First-principles data

PBEsol predicts that the Al4CuRu (11-20) surface in #166 (t_film = 6.2 Å) has a calculated Eg of 0.00 eV. rev-vdW-DF2 predicts that a nanosheet of ordered GeS0.5Se0.5 in #11 (thickness of 3 layers) has a calculated Eg (direct) of 1.171 eV. As measured, bulk GeS0.5Se0.5 (alloy, Pnma) has a smallest direct gap of 1.38 eV (polarised absorption and photoreflectance). LDA gives ordered Cd0.5Zn0.5S0.5Se0.5 in #156 a lattice constant a of 3.986 Å and a unit-cell parameter c of 19.70 Å. PBEsol predicts that neutral Ga on the P site (site 3 of 3) in Ga2NP in #156 (cell size N_atoms = 36) has a mean outward displacement of first-shell atoms from the defect site of 0.050 Å and a maximum change in position of a host atom of 0.141 Å. PET-OMat-S+D3(BJ) (machine-learned potential) predicts that a nanosheet of BiSb3Te6 in #6 (1-layer) has a formation energy of -0.07 eV per atom. PBE+D3(BJ) predicts that a nanosheet of ordered In0.5Ga0.5S in #164 (1-layer) (remark: doubtful) has an IP of 6.55 eV. PBE predicts that the B20 MnSi (001) surface (t_film = 4.5 Å) has a work function of 4.41 eV. r²SCAN+D3(BJ) gives Bi3Mg2SbO12 in #35 a harmonic average of the effective mass of holes over crystal directions of 1.619 m0 and an energy of mixing ΔE_mix (reference states: MgBi2O6 and MgSb2O6, both in space group P42/mnm) of 3.461 meV per atom.